Computed values

At the PBEsol level, gold replacing nickel (Au_{Ni}) (site 4 of 4) in Fe2 Mn1 Ni3 in P4/mmm, tetragonal (16.7% Au-doped) shows an electronic DOS in a window of about ±0.4 eV centered on the Fermi energy of 0.892 states/eV per atom, a spin polarization near the Fermi level of -37.24 %, a net μ_spin per cell of 20.86 Bohr magnetons and a maximum site-projected spin moment of 3.240 Bohr magnetons.
According to PBEsol, S substituting for O (next to 3 Ge) in GeSiO4 in Pmmm (1 in 32) has a substitutional energy of 6.48 eV.
At the HSE06 level, Ba2LaTaO6 in C2/m shows a calculated widest band gap in the vicinity of the Fermi level of 5.146 eV and a calculated energy of the lowest unoccupied state relative to the highest occupied state of 5.146 eV.
At the HSE06 level, the (100) Ni1 O3 Tl1 surface in Pnma, orthorhombic (t_film = 5.3 Å) shows a net magnetic moment μ of 0.20 μ_B/atom.
In experiments on NbCo2Al (Fm-3m), the ordered moment is 0.67 μB (for Co). At the PBEsol level, Heusler NbCo2Al in Fm-3m shows an electronic DOS in a window of about ±0.4 eV centered on the Fermi energy of 0.508 states/eV per atom and a maximum site-projected spin moment of 1.014 Bohr magnetons.
According to PBEsol, C1 Ga6 Nb10 in P-31m, trigonal has an electronic DOS in a window of about ±0.4 eV centered on the Fermi energy of 0.557 states/eV per atom.
At the r2SCAN level, the (100) Ca1 Rh1 Si1 surface in P4/nmm, tetragonal (t_film = 8.2 Å) shows a work function of 3.37 eV.
At the EAM (force field) level, the (100) Pt1 Ta8 surface in I4/mmm, tetragonal (t_film = 9.6 Å) shows a surface formation energy of 2.48 J/m².